DFT results

Q: What does ab initio molecular dynamics (r2SCAN, at a learned potential's melting point) give for Nb2B3 in Cmcm (remark: with its light atoms made heavier)?
A: The mean self-diffusion coefficient D of the liquid at the calculated melting temperature from ab initio molecular dynamics is 7.8 10⁻⁵ cm²/s.

Task: estimate the r2SCAN+rVV10 result for Ag2HgSiTeS3 in Cm.
Answer: magnetization M 0.00 Bohr magnetons per atom

Q: What does r²SCAN give for Ca2ScSbO6 in P21/c?
A: The ρ is 4.68 g cm⁻³, the decomposition energy (negative if stable) is -54 meV per atom and the cohesive energy is 5.74 eV/atom.

Task: estimate the r²SCAN result for MnFe5Co6 in Immm.
Answer: magnetization M 2.39 Bohr magnetons per atom

Experiment gives AlTi4N3 (P63/mmc) a shear modulus of 127 GPa (polycrystal, 295 K, ultrasonic pulse-echo) and a Young's modulus of 310 GPa (polycrystal, less than 1 vol% TiN).
Task: estimate the r²SCAN result for AlTi4N3 in P6_3/mmc.
Answer: modulus of rigidity 164 GPa and elastic modulus 391 GPa

Q: What does PBEsol+DMFT at 600 K with a fixed double counting, paramagnetic give for FePt2Cu in P4/mmm (double counting: fixed, kelvin: 600)?
A: The DMFT-calculated electronic gap of the paramagnet is 0.0 eV, the largest long-time local moment (z component, paramagnetic DMFT) is 2.90 Bohr magnetons and the largest equal-time local moment ⟨m_z²⟩^(1/2) from dynamical mean-field theory (DMFT) is 3.00 Bohr magnetons.

Q: What does r²SCAN give for the Zr3Se4(010) surface in Cmmm (remark: perhaps lowered by a distortion)?
A: The γ_surf is 0.47 J/m².

Q: What does r²SCAN give for Ag2Au2In in C2/m?
A: The magnetization M is 0.00 Bohr magnetons per atom.